First-principles data

Cs4CdSb2Cl12 (space group R-3m) by r2SCAN and r2SCAN+rVV10 -> static dielectric constant 8.4
SrFe12O19 (space group P63/mmc) by r2SCAN+U and HSE06 -> static dielectric constant 24.2
C18H18CoN4O6 (space group P-1) by r2SCAN+rVV10 and HSE06 -> static dielectric constant 3.7
Bi2InMnO6 (space group P1) by r2SCAN+U and HSE06 -> static dielectric constant 36.3
BaIrNiO6 (space group P312) by r2SCAN+U and HSE06 -> static dielectric constant 14.1
F6InPt (space group P-1) by r2SCAN and HSE06 -> static dielectric constant 5.8
LaYCu2O2Te2 (space group P4mm) by DFT (r2SCAN) -> static dielectric constant 19.4
FeTi4(PO4)6 (space group P-1) by r2SCAN+U and HSE06 -> static dielectric constant 11.9
AgAs2Ga3Se2 (space group P-4m2) by DFT (r2SCAN) -> static dielectric constant 12.5
CrP3O9 (space group P21/c) by r2SCAN+U and HSE06 -> static dielectric constant 4.4
argentojarosite (AgFe3H6O14S2) by r2SCAN+U and HSE06 -> static dielectric constant 10.5
PtSe4Sn (space group P2/m) by r2SCAN and r2SCAN+rVV10 -> static dielectric constant 17.8
LiCdBO3 (space group P-1) by DFT (r2SCAN) -> static dielectric constant 7.5
B6Ba7O18Ti (space group R-3) by DFT (r2SCAN) -> static dielectric constant 13.8
CoFe4MgO8 (space group R3m) by r2SCAN+U and HSE06 -> static dielectric constant 14.4
ordered CuIn0.5Ga0.5Te2 (space group I-42m) by r2SCAN and r2SCAN+rVV10 -> static dielectric constant 14.2
O12SnV4 (space group C2) by DFT (r2SCAN) -> static dielectric constant 8.3
CsUO3Cl (space group P21/m) by DFT (r2SCAN) -> static dielectric constant 9.6
AuGaS2 (space group Cc) by DFT (r2SCAN) -> static dielectric constant 9.3
double perovskite CoMnO6Y2 by r2SCAN+U and HSE06 -> static dielectric constant 17.5; vs measured: static permittivity 16 (polycrystal, infrared reflectivity)
spinel Cu2GeO4 by PBEsol+U -> static dielectric constant 11.1
CrMgMn3O8 (space group Cm) by r2SCAN+U and HSE06 -> static dielectric constant 10.8
OSnSrTe (space group Pnma) by r2SCAN and r2SCAN+rVV10 -> static dielectric constant 26.7
BO2SeY (space group Cmc21) by DFT (r2SCAN) -> static dielectric constant 9.4